According to r2SCAN meta-GGA, In2Al2NSb3 (P3m1) has a formation energy of 0.02 eV per atom. At the HSE06+D3(BJ) level, Hg3As2I2 (C2/m) (at 2 GPa) shows a computed band gap of 0.00 eV. According to LAK, Zr2Ti2GeSi (P4mm) (-1% biaxial strain in the (001) plane) has a volume of 18.2 Å³ per atom. According to CAM-B3LYP, Cs2K2Cd4AsP3 (Cm) (at 2 GPa) has a computed band gap of 3.34 eV. At the r2SCAN meta-GGA level, TaNb2V2Mo (Cmmm) shows a density of states within about 0.2 eV of the Fermi level of 1.310 states/eV per atom. At the MS2 level, MgC2 (C2/m) shows a computed smallest direct gap of 3.970 eV. According to MACE-MPA-0 (machine-learned potential), ScZrSi4 (F-43m) has a shear modulus (Hill average) of 22.16 GPa, a Young's modulus (Hill average) of 62.23 GPa, an elastic constant C11 of 136.7 GPa, an elastic constant C12 of 94.03 GPa, an elastic constant C44 of 22.74 GPa and a Poisson's ratio (Hill average) of 0.404. At the PET-OMat-S (machine-learned potential) level, Ba4N2HBr (R-3m) shows a lowest optical phonon at the zone centre (negative if imaginary) of 23.06 cm⁻¹. According to PBEsol+DMFT, VRuPtAu (Pmmm) (+1.5% biaxial strain in the (100) plane) has a largest lasting moment of a d shell in the paramagnet of 0.729 μB, a largest instantaneous moment of a d shell of 1.997 μB and a mass enhancement of the quasiparticles of 1.525. As measured, unstrained CuAlS2 (I-42d) has a static permittivity of 7.78 (average over crystal directions). At the GAM level, CuAlS2 (P63/mmc) (+2.4% uniaxial strain along [11-20]) shows a static dielectric constant of 11.3. According to SevenNet-0 (machine-learned potential), Ga4NP2As (Cm) (-1.2% biaxial strain in the (001) plane) has a volume of 19.1 Å³ per atom. According to r2SCAN meta-GGA, Ta5Rh (P4/mmm) has a resistivity at 300 K of 20.9 μΩ cm. At the r²SCAN+rVV10 level, FeAu7 (Fm-3m) (remark: not the ground state) shows a volume of 16.8 Å³ per atom. At the r2SCAN meta-GGA level, In6P5Sb (P3m1) (remark: without LO-TO splitting) shows a highest zone-center phonon frequency of 329 cm⁻¹. According to MACE-MPA-0+D3(BJ) (machine-learned potential), In5As2PSO2 (Pmm2) has a volume of 25.6 Å³ per atom. At the PET-OMat-S (machine-learned potential) level, La2ScZn (P4mm) shows a lowest optical phonon at the zone centre (negative if imaginary) of 62.96 cm⁻¹. At the DFT (PBEsol) level, Li2RuIn (F-43m) (remark: without LO-TO splitting) shows a highest zone-center phonon frequency of 393 cm⁻¹. At the PET-OMAD-S (machine-learned potential) level, ordered Ba2Se0.5S2.5 (Cm) shows a formation energy of -1.63 eV per atom. At the DFT-LDA level, Ti6Ga2C (P4/mmm) shows a volume of 14.3 Å³ per atom. At the r2SCAN meta-GGA level, SrPdO3 (P6322) (remark: doubtful) shows a mean electron effective mass of 2.16 electron masses. According to HSE06 hybrid DFT, ScRhGa (P-6m2) has an elastic Debye temperature of 311.0 K. At the DFT (PBEsol) level, NaAg4Br5 (I4/mmm) (remark: without LO-TO splitting) shows a highest zone-center phonon frequency of 180 cm⁻¹. According to r2SCAN meta-GGA, CdHg2MgSSe3 (Pm) has a mean electron effective mass of 0.09 electron masses. According to DFT-LDA, AuIrTe2 (R-3m) has a volume of 26.8 Å³ per atom.